Calculated properties

tetragonal Lu2Cd(NO3)8(100) surface [I-4, tetragonal] was studied in r²SCAN, where its surface energy γ equals 0.14 J m⁻².
tetragonal Ti3CoOs [I4mm, tetragonal] was studied in GGA-PBEsol, where its volume per atom equals 14.0 Å^3/atom.
Mn5B3 [I4/mcm] was studied in r²SCAN, where its shear modulus G equals 168 GPa and its modulus of elasticity equals 389 GPa.
Within r2SCANh, tetragonal PbTiO3 is found to have a volume per atom of 13.2 Å^3/atom. Experimentally, it has a volume of 12.67 Å³/atom (158 K, diffraction).